DFT results

* CsBe2BO3F2 (R32): HSE06@PBE calculated direct band gap 7.935 eV; vs measured: optical gap = 8.23 eV (UV absorption edge)
* Ga5AlP4As2 (P3m1), -1% uniaxial strain parallel to [11-20]: M06-SX calculated direct band gap 1.742 eV
* Ga2TeS (P-3m1), +2.25% [1-100]/[0001] shear strain: r2SCAN+D4 calculated direct band gap 1.127 eV
* MgAcGeBr (R-3m), at p = 0.5 GPa: DD-PBE0 calculated direct band gap 1.599 eV
* PbCdBr2I2 (C2/m), +1.12% shear strain between [010] and [001]: rVV10 calculated direct band gap 2.374 eV
* hexagonal close-packed Ar, at p = 8 GPa: PBE0-1/3 calculated direct band gap 12.83 eV; vs measured: Ar (fcc, Fm-3m) at ambient pressure: band gap = 14.15 eV
* CuZn2AlS4 (I-42m): r2SCAN calculated direct band gap 2.196 eV
* BaAl2O4 (Ama2), +2% (001) biaxial strain, out-of-plane dimension fixed: SCAN+rVV10 calculated direct band gap 4.286 eV; vs measured: BaAl2O4 (P63): optical gap = 6.5 eV (roughly, at 10 K, by ultraviolet excitation spectroscopy, on a powder)